DFT results

AlCu [P-1], neutral missing Al atom (v_Al) (next to 6 Al and 6 Cu), 30 atoms per supercell | PBE | density of states within about 0.4 eV of the Fermi energy 0.239 states/eV per atom
Nb3B2 [P4/mbm] | AM05 | density of states within about 0.4 eV of the Fermi energy 0.328 states/eV per atom
TaNbN2 [P31m] | TPSS | density of states within about 0.4 eV of the Fermi energy 0.117 states/eV per atom
In3AlSb3P [Pmm2] | PBE | density of states within about 0.4 eV of the Fermi energy 0.045 states/eV per atom | alloy formation enthalpy from the Pmm2 parent compounds In3AlP4 and In3AlSb4 33.40 meV per atom
B2 NiGa [Pm-3m], Li substituting for Ni, 1 in 16 | r2SCAN | density of states within about 0.4 eV of the Fermi energy 0.414 states/eV per atom
Re7B3 [P63mc], neutral Re interstitial, 40-atom cell | PBEsol | density of states within about 0.4 eV of the Fermi energy 0.507 states/eV per atom
InAlAsSb [R3m], neutral missing As atom (v_As), 28 atoms per supercell | PBEsol | density of states within about 0.4 eV of the Fermi energy 0.393 states/eV per atom
ScNbC2 [R-3m] | LDA | density of states within about 0.4 eV of the Fermi energy 0.176 states/eV per atom
Hf2CSn MAX phase [P63/mmc], neutral Sn-on-Hf antisite, 32-atom cell | PBEsol | density of states within about 0.4 eV of the Fermi energy 0.346 states/eV per atom
InSbTe3 [R3m], Br-on-Te substitution (Br_Te) (next to 3 Sb), doped with 8.33% bromine | PBE+D3(BJ) | density of states within about 0.4 eV of the Fermi energy 0.285 states/eV per atom
MnPtSb [F-43m] | WC | density of states within about 0.4 eV of the Fermi energy 0.282 states/eV per atom | spin polarization near the Fermi level 67.32 % | largest on-site spin moment 4.039 μB; vs lab value: ordered moment 4.02 μB (for Mn, the spin part alone, by x-ray magnetic circular dichroism)
Si3C [Imm2] | GFN1-xTB (tight binding) | density of states within about 0.4 eV of the Fermi energy 0.173 states/eV per atom
Ta2SiGe [Pmm2], Sn substituting for Si, 1 in 8 | PBEsol | density of states within about 0.4 eV of the Fermi energy 0.397 states/eV per atom
Au2CuSn3 [P-3m1], Sb-on-Sn substitution (Sb_Sn) (site 1 of 3), doped with 16.7% antimony | PBEsol | density of states within about 0.4 eV of the Fermi energy 0.391 states/eV per atom
TiTaAl6 [Cmmm], neutral Al vacancy (site 2 of 3), under +1.5% of biaxial strain in the (001) plane ({110} on the underlying tetragonal axes), 32-atom cell | LDA | density of states within about 0.4 eV of the Fermi energy 0.440 states/eV per atom
Ta2W2Se7Te [P3m1] | PBE+D3(BJ) | density of states within about 0.4 eV of the Fermi energy 0.370 states/eV per atom
WGeSi [I4mm], Sn substituting for Ge, 1 in 9 | PBE | density of states within about 0.4 eV of the Fermi energy 0.216 states/eV per atom
TiMoCo [Ima2], Pt substituting for Co, 1 in 8 | PBE | density of states within about 0.4 eV of the Fermi energy 1.062 states/eV per atom
molybdenum tetraboride [Immm], neutral interstitial H (H_i), 40 atoms per supercell | r2SCAN | density of states within about 0.4 eV of the Fermi energy 0.102 states/eV per atom
Cd2SSe [R-3m], neutral missing Se atom (v_Se), 28 atoms per supercell | PW91 | density of states within about 0.4 eV of the Fermi energy 0.122 states/eV per atom
MoSiC2 [P63mc] | r2SCAN | density of states within about 0.4 eV of the Fermi energy 0.422 states/eV per atom
WIr3O8 [R-3], N substituting for O (next to 3 Ir), 12.5% N | revPBE | density of states within about 0.4 eV of the Fermi energy 0.250 states/eV per atom
GeSi2C2Sn [I-4m2] | LDA | density of states within about 0.4 eV of the Fermi energy 0.128 states/eV per atom
Sn2SeSTe2, atomically thin sheet | PBEsol | density of states within about 0.4 eV of the Fermi energy 0.279 states/eV per atom